Crystal	Symmetry	Case	Method	Result	lab value
Cd₃ZnAs₄P₄	P1	-	LDA	orientationally averaged effective hole mass (harmonic average) 0.193 m₀; formation energy referenced to the I212121 phases of CdAsP and ZnAsP 5.785 meV atom⁻¹	-
AuRb₃SeS	R3c	-	LDA	V/N 34 Å3/atom	-
GaAsO₄	C222₁	-	r2SCAN	Hill-averaged shear modulus G_H 21.43 GPa; Hill-averaged Young's modulus 46.66 GPa; isotropic Poisson ratio (VRH) 0.089; speed of sound (longitudinal, polycrystalline) 3.493 km s⁻¹; speed of sound (shear waves, polycrystal) 2.347 km s⁻¹	-
WCd₂MgN₄	I4̄2m	-	HSE06	computed direct gap E_g,dir 3.278 eV	-
thortveitite-type In₂Ge₂O₇	-	-	HISS	V/N 13 Å3/atom	volume 12.73 Å³/atom (300 K, diffraction)
PtTiGe	P6̄m2	-	PBEsol	orientation-averaged ρλ product 23.39 10⁻¹⁶ Ω m²; basal-plane ρλ 29.37 10⁻¹⁶ Ω m²; ρ_0λ along c 16.63 10⁻¹⁶ Ω m²; isotropic Poisson ratio (VRH) 0.331; speed of sound (longitudinal, polycrystalline) 4.922 km s⁻¹; speed of sound (shear waves, polycrystal) 2.474 km s⁻¹	-
Zn₄MgS₄Se	R3m	-	PET-OMat-S (machine-learned potential)	V/N 21 Å3/atom	-
β-GaN	-	+1.2% shear strain between [110] and [001]	GFN1-xTB (tight binding)	total energy per atom referenced to zero strain 0.409 meV atom⁻¹; shear stress 0.827 GPa	-
Cu4ZrTe4	I-42m	-	BEEF-vdW	formation energy from the elements -0.3 eV atom⁻¹	-
GaS	R3̄m	+3.38% shear strain between [1-100] and [0001]	TASK	computed band gap 2.6 eV	GaS (3-layer polytype, R-3m): band gap 2.55 eV (film, room-temperature photoluminescence)
VB2	R-3m	-	PET-OMAD-S (machine-learned potential)	V/N 8 Å3/atom	VB2 (P6/mmm): volume 7.82 Å³/atom (diffraction)
CdMgSr₁₀	I4/mmm	-	PBEsol	V/N 46 Å3/atom	-
WNb₄	I4/m	-0.75% biaxial strain in the (001) plane	r2SCAN	V/N 17 Å3/atom	-
ZnSe	I4/m	-	HSE06	V/N 28 Å3/atom	ZnSe (F-43m): volume 22.55 Å³/atom (diffraction)
HgW₃	Pm3̄n	-	PBEsol	computed band gap 0.0 eV	-
LiRbCl₂	P4/nmm	+2.4% uniaxial strain along [001], other dimensions held	PET-OMat-S (machine-learned potential)	total energy per atom referenced to zero strain 1.554 meV atom⁻¹; σ (uniaxial, tension positive) 0.722 GPa	-